Compound & Symmetry & System & measured & Theory & Remark & Result \\
\hline
SnGeCS & R3m & at p = 8 GPa & - & PBEsol & - & DOS near E$_F$ (about ±0.2 eV) 0.198 states/eV per atom \\
PtRu2CoSi4 & Pm & - & - & PBE & - & magnetization M 0.0 μ_B/atom \\
PtAg5 & P-3m1 & - & - & PBEsol & - & formation energy per atom 0.0 eV per atom \\
SnSi$_3$C$_2$Ge$_2$ & Cmm2 & - & - & GFN1-xTB (tight binding) & - & DOS near E$_F$ (about ±0.2 eV) 0.264 states/eV per atom; Voigt–Reuss–Hill shear modulus 47.43 GPa; E$_{VRH}$ 125.9 GPa; VRH Poisson's ratio 0.327; longitudinal sound speed in the polycrystalline material 6.235 km/s; aggregate shear-wave velocity V$_S$ 3.163 km/s \\
HfWN2 & P-6m2 & +3% uniaxial strain along [1-100] & - & PBEsol & - & theoretical VBM–CBM gap 0.0 eV \\
rock-salt MgS & - & (111) plane strained biaxially by +0.75% & unstrained MgS (Fm-3m): volume = 17.61 Å³/atom (diffraction) & PET-OMat-S (machine-learned potential) & - & atomic volume 18 Å3/atom \\
MnCo6Pt & P4/mmm & +2% uniaxial strain along [110], other dimensions held & - & PBEsol & doubtful & DOS near E$_F$ (about ±0.2 eV) 1.150 states/eV per atom; spin polarization ratio near the Fermi energy -58.28 %; largest local magnetic moment (spin contribution) 2.605 μ_B; elastic strain energy 5.758 meV atom⁻¹; applied uniaxial stress (σ > 0 for tension) 7.971 GPa \\
In$_2$GaAsSb$_2$ & Imm2 & - & - & PBEsol & without LO-TO splitting & highest phonon wavenumber at q = 0 (without LO–TO splitting) 221 cm-1 \\
WHf$_2$SiO$_8$ & I$\bar{4}$m2 & - & - & PBEsol & without LO-TO splitting & highest phonon wavenumber at q = 0 (without LO–TO splitting) 940 cm-1 \\
marcasite FeS2 & Pnnm & +0.8% uniaxial strain along [001] & - & r2SCAN & - & m$_h$* (harmonic average over directions) 0.870 m₀; elastic strain energy 0.607 meV atom⁻¹; applied uniaxial stress (σ > 0 for tension) 2.188 GPa \\
RbCs$_5$Br$_6$ & P2/m & - & - & AM05 & doubtful & m$_h$* (harmonic average over directions) 1.413 m₀ \\
AlN & F$\bar{4}$3m & uniaxially strained by +2% along [001] & unstrained AlN (P63mc): volume = 10.43 Å³/atom (diffraction) & r2SCAN & - & atomic volume 10 Å3/atom \\
VNbCrN$_3$ & P$\bar{6}$2m & - & - & LAK & doubtful: it includes the strain energy of another functional's geometry & relative energy vs. P$\bar{6}$ ordering 5.804 meV atom⁻¹ \\
BiTaP$_2$O$_{10}$ & Pm & constrained to the TaBiV$_2$O$_{10}$ lattice & - & r2SCAN & - & theoretical VBM–CBM gap 0.0 eV \\
NiFeSe2 & P-4m2 & - & - & LDA & not the ground state & DOS near E$_F$ (about ±0.2 eV) 0.938 states/eV per atom; average v$_F$ 2.385 10⁵ m/s; spin polarization ratio near the Fermi energy 44.09 %; largest local magnetic moment (spin contribution) 1.122 μ_B \\
bcc In & - & uniaxially strained by +2% along [111] & - & SevenNet-l3i5 (machine-learned potential) & - & elastic strain energy -0.041 meV atom⁻¹; applied uniaxial stress (σ > 0 for tension) -0.013 GPa \\